Calculated properties

Formula  Symmetry  System  Functional  Remark  Result  lab value
Mg14ZrAl  Amm2  Au dopant on a Mg site (site 5 of 7), site fraction 1/28  DFT (PBEsol)  -  D(E) averaged from about 0.4 eV below to about 0.4 eV above E_F 0.455 states/eV per atom  -
Sr4SbBr5  C2/m  (100) surface, 9.2 Å film  BEEF-vdW  doubtful: it includes the strain energy of another functional's geometry  specific surface energy 0.19 J m-2  -
ordered GaP0.8Sb0.2  Cm  -  DFT (PBEsol)  -  lowest optical phonon frequency at Γ (imaginary shown as negative) 55.76 cm-1  -
(001)-oriented Sc2BiO surface  P4/nmm  8.3 Å thick film  r²SCAN+rVV10  -  D(E) averaged from about 0.2 eV below to about 0.2 eV above E_F 0.690 states/eV per atom  -
HfPtAl  P-62c  -  DFT (r2SCAN)  -  lattice parameter a 7.100 Å; lattice constant c 7.162 Å  a = 7.092, c = 7.115 Å (polycrystal, X-ray powder diffraction)
Cd6Te3S2Se  Cm  -  DFT (r2SCAN)  -  density ρ 5.420 g/cm³; avg. NN distance r_NN 2.646 Å; lattice parameter a 16.40 Å; lattice parameter b 4.433 Å; lattice constant c 10.50 Å; conventional unit cell angle β 105.6 °  -
A15 Nb3Au  -  -  vdW-DF-cx  -  D(E) averaged from about 0.4 eV below to about 0.4 eV above E_F 1.165 states/eV per atom  -
(110)-oriented Sr2Zn3 surface  Cmce  9.9 Å thick film  hybrid DFT (HSE06)  -  D(E) averaged from about 0.2 eV below to about 0.2 eV above E_F 0.452 states/eV per atom  -
(110)-oriented Ta2Ni5 surface  Ibam  11.0 Å thick film  DFT-LDA  -  D(E) averaged from about 0.2 eV below to about 0.2 eV above E_F 0.744 states/eV per atom  -
Zr3NiCu2Al3  P31m  neutral Cu-on-Zr antisite, 27-atom cell  DFT (PBEsol)  -  D(E) averaged from about 0.4 eV below to about 0.4 eV above E_F 0.593 states/eV per atom  -
(110)-oriented Y3Co2Ni surface  P4/mmm  9.4 Å thick film  HSE12s  -  D(E) averaged from about 0.2 eV below to about 0.2 eV above E_F 0.495 states/eV per atom; degree of spin polarisation around E_F 27.09 %; largest atomic spin magnetic moment 1.935 μB  -
(101)-oriented V5Cr4Zn surface  P4/mmm  8.6 Å thick film  DFT (r2SCAN)  -  D(E) averaged from about 0.2 eV below to about 0.2 eV above E_F 1.013 states/eV per atom  -
(110)-oriented ZnAl3 surface  P4/mmm  6.0 Å thick film  DFT (PBEsol)  -  workfunction 4.51 eV  -
L12 Pd3Sn  Pm-3m  Ga dopant on a Sn site, site fraction 1/8  PET-OMat-S (machine-learned potential)  -  substitution energy E_sub 0.19 eV  -
La2Ti2SiO9  C2/m  Ca dopant on a La site (19-fold site), site fraction 1/4  DD-r²SCANH  -  calculated E_gap (HOMO-LUMO) 2.900 eV; M_tot per cell 1 μB; largest atomic spin magnetic moment 0.452 μB  -
(110)-oriented ordered TaW0.2Mo0.8 surface  P4/mmm  4.5 Å thick film  r²SCAN+D3(BJ)  -  specific surface energy 3.42 J m-2  -
ordered In0.875Ga0.125Se  Cm  two-dimensional (2D) nanosheet, thickness of 2 layers  rVV10  -  m_h* (harmonic average over directions) 1.842 mₑ  -
(010)-oriented W2MoVO8 surface  Cmmm  6.8 Å thick film  DFT (r2SCAN)  doubtful  total magnetic moment per atom 0.08 Bohr magnetons per atom  -
tetragonal Cr2B  -  C dopant on a B site, site fraction 1/8  DFT (r2SCAN)  -  lattice parameter a 5.088 Å; lattice constant c 4.253 Å; average bond length at the dopant site (10 nearest neighbors) 2.167 Å; volume change per atom -0.596 %  -
NbS  P-6m2  Fe dopant on a Nb site, with 12.5% iron  DFT (PBEsol)  -  lattice parameter a 3.277 Å; lattice constant c 3.266 Å; average bond length at the dopant site (6 nearest neighbors) 2.450 Å; volume change per atom -0.811 %  -
Ti2TaW2N5  P3m1  neutral vacant Ta site, 40-atom cell, chemical potentials of the pure elements  DFT (PBEsol)  -  ΔE_f 2.54 eV  -
LiLa2FeO6  R-3  Sc dopant on a Fe site, site fraction 1/4  r²SCAN+rVV10  not the ground state  substitution energy E_sub -1.03 eV  -
NbVO5  P2_1/m  -  DFT (r2SCAN)  -  electron effective mass m* 2.10 mₑ  -
Ca2HgI4  R-3m  two-dimensional (2D) nanosheet, layer number N = 1  rVV10  doubtful  m_h* (harmonic average over directions) 4.748 mₑ  -
(11-20)-oriented Zr4CSb2As surface  P-3m1  7.2 Å thick film  DFT (r2SCAN)  -  calculated E_gap 0.00 eV  -
Pd6SnAs  C2/m  -  DFT (PBEsol)  -  D(E) averaged from about 0.4 eV below to about 0.4 eV above E_F 0.542 states/eV per atom  -
(100)-oriented AuCu2In4 surface  C2/m  10.7 Å thick film  PET-MAD-S 1.6 (machine-learned potential)  -  specific surface energy 0.94 J m-2  -
chalcopyrite ZnSnAs2  I-42d  -  DFT-LDA  -  B_0 64 GPa  -
Ti4C3As  C2/m  -  DFT (PBEsol)  -  D(E) averaged from about 0.4 eV below to about 0.4 eV above E_F 0.402 states/eV per atom  -
PtB  R-3m  Pd dopant on a Pt site, site fraction 1/14  HSEsol  -  D(E) averaged from about 0.4 eV below to about 0.4 eV above E_F 0.141 states/eV per atom  -
BaSr4Zn  P4/mmm  -  DFT (r2SCAN)  -  lattice parameter a 4.052 Å; lattice constant c 17.58 Å  -
Ca6Pd5Ag  Cmmm  neutral vacant Pd site (site 3 of 3), 36-atom cell, chemical potentials of the pure elements  DFT (PBEsol)  -  ΔE_f 1.12 eV  -